{"formula": "FeLiCs4Br8", "sg": "P4/mmm", "case": "biaxially strained by +1.5% in the (001) plane", "xc": "GGA-PBEsol", "volume [Å³ per atom]": 43.3}
{"formula": "FeTi4BSi", "sg": "Cmc21", "xc": "GGA-PBE", "volume [Å³ per atom]": 13.5}
{"formula": "PbSi7", "sg": "R3m", "xc": "MACE-MPA-0 (machine-learned potential)", "volume [Å³ per atom]": 22.7}
{"formula": "GaN", "measured": "volume = 11.52 Å³/atom (diffraction)", "xc": "RPBE", "volume [Å³ per atom]": 12.0}
{"formula": "cubic BaF2", "measured": "volume = 19.86 Å³/atom (diffraction)", "xc": "vdW-DF-C09", "volume [Å³ per atom]": 19.0}
{"formula": "NiPtTi2Si4", "sg": "Pm", "case": "biaxially strained by +1.6% in the (001) plane", "xc": "MACE-MPA-0 (machine-learned potential)", "volume [Å³ per atom]": 15.0}
{"formula": "AlN", "case": "uniaxially strained by +3.6% along [11-20]", "measured": "unstrained AlN (P63mc): volume = 10.43 Å³/atom (diffraction)", "xc": "MEAM (force field)", "volume [Å³ per atom]": 10.5}
{"formula": "RuMo", "sg": "P-6m2", "xc": "DFT-LDA", "volume [Å³ per atom]": 14.0}